Calculated properties

HSE06+D3(BJ) run on Hf2TiS4Se2 in P3m1, on the lattice of Hf2SnS4Se2 finished: calculated lowest direct band-gap energy E_dir = 1.064 eV
HSE06 hybrid DFT run on Ti4NiAg in P4/mmm finished: calculated E_g = 0.0 eV
PET-OMat-S (machine-learned potential) run on TiNbRuAl5 in P4/mmm finished: cell volume per atom = 16 A^3/atom
SCAN run on WZn2Ga in P4/mmm finished: DOS within ~0.2 eV of E_F = 0.470 states/eV per atom, mean Fermi velocity ⟨v_F⟩ = 4.937 10⁵ m/s
DFT (PBEsol) run on Pd2AgAs in Fm-3m finished: cell volume per atom = 15 A^3/atom
PET-MAD-S 1.6+D3(BJ) (machine-learned potential) run on ScPO4 in P2_1/c finished: cell volume per atom = 9 A^3/atom [experiment: ScPO4 (I41/amd): volume 10.43 Å³/atom (diffraction)]
PET-OMat-S (machine-learned potential) run on MgPtPd2 in P4/mmm, +2% biaxial strain in the (001) plane finished: E(ε) − E(0) = 3.016 meV per atom, direction-averaged in-plane stress σ_ip (positive for tension) = 1.792 GPa
TASK run on LuMoN3 in Cmcm finished: calculated E_g = 1.1 eV
DFT (PBEsol) run on Sr3SSe2 in P-3m1 finished: static dielectric constant ε_0 = 12
DFT (PBEsol) run on TaVNi6 in Cmmm finished: bulk modulus K = 243 GPa
MS2 run on full-Heusler TaFe2Al in Fm-3m, +0.8% biaxial strain in the (110) plane finished: cell volume per atom = 13 A^3/atom
TPSS run on V2CuCS2 in P3m1 finished: cell volume per atom = 13 A^3/atom